NaWO2(PO4) (P21/c): theory against experiment

Volume
- calculated, DFT (r2SCAN): 12.72 Å³/atom
- experiment: 12.79 Å³/atom (diffraction)